| crystal | space group | system | theory | remark | result | experimental value |
|---|---|---|---|---|---|---|
| Hf2Ni | I4/mcm | - | SevenNet-0 (machine-learned potential) | - | volume 17.9 Å³/atom | volume 17.95 Å³/atom (diffraction) |
| beta-Si3N4 | P63/m | +1% biaxial strain in the (0001) plane | HSE06@PBE | - | theoretical band gap 5.86 eV | unstrained Si3N4 (amorphous): band gap 5.0 eV (298 K) |
| Ga4AlPAs4 | I-4m2 | - | PBE+D3(BJ) | doubtful: it includes the strain energy of another functional's geometry | formation energy -0.34 eV/atom | - |
| ordered ScVGe₀.₅Si₀.₅ | P4mm | +2% [100] uniaxial strain | DFT-r2SCAN | - | density of states within about 0.2 eV of the Fermi level 0.558 states/eV per atom; spin polarisation near the Fermi level 23.26 %; largest spin moment on one atom 0.257 μB | - |
| WTaSe₃Te | P3m1 | - | r2SCAN+rVV10 | - | formation energy -0.58 eV/atom | - |
| ZnTe | - | - | HSE06@PBE | - | theoretical smallest direct gap 2.234 eV | band gap 2.26 eV (bulk) |
| LaNi₂Sn₂ | I4/mmm | - | DFT-PBE | - | resistivity times mean free path, ρλ (along c) 10.05 10⁻¹⁶ Ω m² | - |
| ordered AlP₀.₆As₀.₄ | I-4m2 | - | DFT-PBE | - | formation energy -0.57 eV/atom | - |
| Mn₃Ni₃AsP₂ | P-62m | - | DFT-PBE | not the ground state | lattice constant a 5.959 Å; lattice constant c 3.530 Å; density 7.308 g/cm³; mean distance to the nearest neighbour 2.301 Å | - |
| TaO₂F | P4₂/mmc | under biaxial strain of -1.6% in the (100) plane | DFT (LDA) | - | volume 14.1 Å³/atom | - |
| Na₄BN₂Cl | P4/mmm | at the lattice parameters of Ag₄BN₂Cl | optB88-vdW | - | theoretical band gap 0.78 eV | - |
| ordered Ge₁.₅Si₁.₅N₄ | R3 | - | DFT-PBEsol | - | electron effective mass 0.35 m_e | - |
| CaB6 | Pm-3m | -1.5% uniaxial strain along [001] | DFT-PBE | - | volume 10.0 Å³/atom | unstrained CaB6 (Pm-3m): volume 10.21 Å³/atom (diffraction) |
| Hf₃ZrTi₂N₆ | C2/m | - | PET-OMAD-S (machine-learned potential) | - | volume 10.8 Å³/atom | - |
| ordered CuIn₀.₅Al₀.₅Se₂ | P-3m1 | uniaxially strained by +2.25% along [11-20], zero transverse strain | GLLB-SC | - | hole mass (harmonic mean over directions) 0.662 m_e | - |
| wurtzite InSb | P6₃mc | -1.5% [1-100] uniaxial strain | DFT-r2SCAN | without LO-TO splitting | highest zone-center phonon 178 cm-1 | unstrained InSb (zincblende, F-43m): highest zone-centre phonon 179.6 cm⁻¹ (300 K, polarized micro-Raman) |
| GaSb | - | - | DFT-PBE | - | volume 30.0 Å³/atom | - |
| SnBiSbTe4 | - | sheet, +3% uniaxial strain in its plane, at right angles to a shortest lattice vector, other dimensions held | DFT (LDA) | - | electron affinity 4.90 eV | - |
| alpha-CsPbI₃ | Pm-3m | at p = 0.5 GPa | PBEsol+D3 | - | theoretical band gap 0.95 eV | - |
| ordered W₀.₂₅Mo₀.₇₅N | C2/m | +3% [010] uniaxial strain | DFT-PBEsol | - | density of states within about 0.2 eV of the Fermi level 0.452 states/eV per atom; energy relative to the unstrained cell 13.64 meV/atom; uniaxial stress, positive in tension 14.61 GPa | - |
| AgIn₂N | P4/mmm | - | PET-OMat-S (machine-learned potential) | without LO-TO splitting | highest zone-center phonon 490 cm-1 | - |
| AgAuTe | Cmcm | - | PET-OMat-S (machine-learned potential) | doubtful: it relaxed to a cell whose proportions differ from the given one's by over 8%; without LO-TO splitting | highest zone-center phonon 183 cm-1 | - |
| stishovite (SiO₂) | - | -3.6% [110] uniaxial strain | DFT-PBEsol | without LO-TO splitting | highest zone-center phonon 981 cm-1 | unstrained SiO2 (rutile (stishovite), P42/mnm): highest zone-centre phonon 967 cm⁻¹ (Raman scattering) |
| ordered ZrS₀.₅Se₁.₅ | P-3m1 | ordered P-3m1 structure with 25% unlike-atom pairs | DFT (LDA) | doubtful: it includes the strain energy of another functional's geometry | energy relative to the P3m1 order 0.020 meV/atom | - |